{"formula": "Ga₂SiO₅", "sg": "P1̄, triclinic", "xc": "PBE0", "volume [Å³/atom]": 10}
{"formula": "CaAs2O6", "sg": "P-31m", "xc": "r²SCAN+rVV10", "volume [Å³/atom]": 11}
{"formula": "CsCaLuF6", "sg": "F-43m", "xc": "r2SCAN", "volume [Å³/atom]": 19}
{"formula": "Hf₂PbS", "sg": "P6̄m2, hexagonal", "xc": "r2SCAN", "volume [Å³/atom]": 20}
{"formula": "HoRu₂Si₂", "sg": "I4/mmm, tetragonal", "xc": "r2SCAN", "volume [Å³/atom]": 16, "experiment": "volume 16.37 Å³/atom (diffraction)"}
{"formula": "hexagonal Li₂O₂", "xc": "optB86b-vdW", "volume [Å³/atom]": 8, "experiment": "volume 8.47 Å³/atom (diffraction)"}
{"formula": "Cs₇CdBC₅₇", "sg": "Pm, monoclinic", "xc": "r2SCAN", "volume [Å³/atom]": 14}
{"formula": "Si₄O₇S", "sg": "P1, triclinic", "xc": "r²SCAN+rVV10", "volume [Å³/atom]": 15}
{"formula": "PaIO₆", "sg": "R3̄, rhombohedral", "xc": "r2SCAN", "volume [Å³/atom]": 15}
{"formula": "KCd2SnBi", "sg": "Cmcm", "case": "no spin", "xc": "r2SCAN", "volume [Å³/atom]": 31}
{"formula": "K₂Be₂TeS₄", "sg": "C2/m, monoclinic", "xc": "r2SCAN", "volume [Å³/atom]": 24}
{"formula": "LiBe₂BS₄", "sg": "Pmn2₁, orthorhombic", "xc": "r2SCAN", "volume [Å³/atom]": 15}
{"formula": "Pd₅CdAs", "sg": "P4/mmm, tetragonal", "xc": "r²SCAN+rVV10", "volume [Å³/atom]": 16}
{"formula": "RbTh2PdAs3", "sg": "P-6m2", "xc": "r²SCAN+rVV10", "volume [Å³/atom]": 28}
{"formula": "MgCrO₄·5H₂O", "sg": "P1̄, triclinic", "xc": "r²SCAN+rVV10", "volume [Å³/atom]": 9, "experiment": "volume 9.14 Å³/atom (296 K, diffraction)"}
{"formula": "Br₃Cl", "sg": "Pmmn, orthorhombic", "xc": "r²SCAN+rVV10", "volume [Å³/atom]": 29}